Simulation summary

BiCl2LaSe2 [P4mm] by PBE+D3(BJ) → density 6.424 g/cm^3, mean nearest-neighbour (NN) spacing 2.851 angstrom, lattice parameter along the a axis 4.348 angstrom, cell length c 7.886 angstrom, average distance from the La site to its 9 nearest neighbors 3.039 angstrom
Ti2SiGe [Pmmm], -1.2% biaxial strain in the (100) plane by LDA → DOS within ~0.2 eV of E_F 0.558 states/eV per atom, strain-induced change in total energy 2.801 meV/atom, average in-plane stress (σ_xx + σ_yy)/2 (tensile > 0) -2.612 GPa
CuNi3 [I4/mmm], -1.5% uniaxial strain along [110] by GGA-PBE → lattice parameter along the a axis 3.521 angstrom, cell length c 7.137 angstrom, density 8.998 g/cm^3, mean nearest-neighbour (NN) spacing 2.471 angstrom, min. Ni–1NN distance 2.471 angstrom, distance from nickel to the furthest atom in its first coordination sphere 2.507 angstrom
ordered Sn0.5Si0.5O2 [Cmmm], +1.6% uniaxial strain along [100] by GGA-PBEsol → volume 10.0 Å³/atom
GeMnO4V [I2_12_12_1] by r²SCAN → net spin moment 0.00 μB/atom
CdSSe4Sn4 [Imm2] by GGA-PBE → E_form -0.44 eV per atom
F14Mn3Sr4 [P-62m] by r²SCAN → net spin moment 0.24 μB/atom
C54-titanium disilicide, +2.4% uniaxial strain along [010] by PW91 (remark: doubtful: the average over energy may be far from the value at the Fermi level itself, and can even change the other way) → DOS within ~0.2 eV of E_F 0.381 states/eV per atom
CoNiGe4 [R-3m] by LDA → bulk modulus B 134 GPa
NbO7Y3 [Cmmm] by r²SCAN (remark: doubtful) → effective mass of electrons 0.90 m₀
Ca7Ir2NiO12 [R32] by r²SCAN → net spin moment 0.00 μB/atom
Ti4AlC2As [P-6m2], +2% uniaxial strain along [1-100] by r²SCAN → DOS within ~0.2 eV of E_F 0.505 states/eV per atom, strain-induced change in total energy 2.733 meV/atom, uniaxial stress (+ tensile, − compressive) 3.787 GPa
epsilon-iron monosilicide [P2_13], +2% biaxial strain in the (111) plane, other dimensions held by LDA (VWN) (remark: doubtful: the gap is so narrow that the bands may be crossed or inverted) → calculated E_g 0.10 eV [experiment: unstrained FeSi (B20 cubic chiral, P213): band gap = 0.06 eV (single crystal, electrical resistivity)]
HgNa4P2 [R-3m] by GGA-PBEsol (remark: without LO-TO splitting) → highest-frequency Γ mode without LO–TO splitting 339 1/cm [experiment: highest zone-centre phonon = 350 cm⁻¹ (powder, far-infrared absorption)]
ordered Hf0.5Zr0.5C [R-3m] by r²SCAN (remark: without LO-TO splitting) → highest-frequency Γ mode without LO–TO splitting 689 1/cm
COV2 [R-3m], -1.5% biaxial strain in the (0001) plane by SevenNet-l3i5 (machine-learned potential) → volume 9.9 Å³/atom